Compound; Symmetry; Case; Functional; Remark; Result; experimental value
Mg2Tl; P-62m; (10-10) surface, 14.1 Å film; r2SCAN; -; "average distance from each atom to its closest neighbor 2.976 Å; height difference between the highest and lowest nuclei in the film 12.17 Å; minimum interatomic distance 2.918 Å"; -
SnSr₂O₄; P4₂/ncm; Pd(Sn), 1 of 4 replaced; HISS; -; "calculated largest gap near E_F 3.377 eV; calculated energy separation between the highest filled and lowest empty states 3.377 eV"; undoped SnSr2O4 (Cmce): optical gap 4.6 eV (roughly, at an unstated temperature, by optical absorption)
TeSe₂; -; two-dimensional crystal; HSE06; -; electron affinity χ 3.55 eV; -
InSbTe₂(101̄0) surface; R3̄m; film thickness 5.1 Å; HSE06; doubtful: it includes the strain energy of another functional's geometry; E_surf 0.18 J m-2; -
Zn₃Ta; P4/mmm; W(Ta), 1 of 8 replaced; BEEF-vdW; doubtful: it includes the strain energy of another functional's geometry; substitution energy 0.90 eV; -
ordered In₀.₂Ga₀.₈As₀.₂Sb₀.₈(010) surface; Cm; film thickness 8.6 Å; r2SCAN; -; valence band maximum below the vacuum level 4.83 eV; -
Mn₈Co₂PtFe; Pm; -; r2SCAN; doubtful; formation energy from the elements -0.01 eV/atom; -
Al₆PAs₅; R3; -; r2SCAN; -; formation energy from the elements -0.64 eV/atom; -
ordered Hf₀.₅Zr₀.₅S₂; -; neutral V(Zr) in a sheet, supercell size: 24 atoms; sX-LDA; -; valence band maximum below the vacuum level 6.97 eV; -
Zr8Ni15PdSb8; P3m1; -; r2SCAN; -; "cell length a 8.424 Å; c-axis lattice parameter 8.332 Å"; -
Cs₂SeO₃; P3̄m1; -; HSE06; -; atomic volume 25.7 A^3/atom; -
Ni₃PtPd₂FeMn; Pmmm; -; PET-OMat-S (machine-learned potential); -; excess enthalpy over a mechanical mixture of Pmmm MnFePt₃Ni₃ and Pmmm MnFePd₃Ni₃ 8.929 meV per atom; -
Sc₂Y₃(112̄0) surface; R3̄m; film thickness 6.8 Å; r2SCAN; -; calculated bandgap 0.00 eV; -
Ac2SiBr2; P-3m1; -; r2SCAN+D3(BJ)-ATM; doubtful; directionally averaged hole effective mass (harmonic mean) 0.675 mₑ; -
Ga₄Zn₂Y₃; C2/m; Ta(Y) (site 2 of 2), 1 of 9 replaced; r2SCAN; -; substitution energy 2.41 eV; -
AlCuRhHf(110) surface; F4̄3m; film thickness 4.4 Å; PBEsol; -; E_surf 1.83 J m-2; -
PbSrBa₂Se₄; P2/m; neutral Pb(Se) (next to 3 Ba, 2 Pb and 1 Sr), supercell size: 32 atoms; r2SCAN; -; "total magnetization of the cell 2 μ_B; maximum site-projected spin moment 0.710 μ_B"; -
GaCaLiN₂(010) surface; P2₁/c; film thickness 3.4 Å; PET-OMat-S (machine-learned potential); -; E_surf 1.09 J m-2; -
Ga₄NP₂As; Pm; neutral V(P) (site 1 of 2), supercell size: 32 atoms; HSE06; -; "calculated largest gap near E_F 0.399 eV; calculated energy separation between the highest filled and lowest empty states 0.000 eV"; -
AlInScN₃; C2/c; -; HISS; -; calculated bandgap 3.74 eV; -
HgS(100) surface; Pmn2₁; film thickness 3.8 Å; PBEsol; -; electron affinity χ 4.16 eV; -
PbAu₃La₄; Pmm2; -; PET-OMAD-S (machine-learned potential); -; atomic volume 28.3 A^3/atom; -
CaHSBr(112̄0) surface; P6₃mc; film thickness 8.7 Å; r2SCAN; -; electron affinity χ 1.88 eV; -
PdIrY₂C; P4/mmm; Lu(Y), 1 of 12 replaced; SCAN; -; near-Fermi-level density of states (DOS, window half-width ≈ 0.4 eV) 0.389 states/eV per atom; -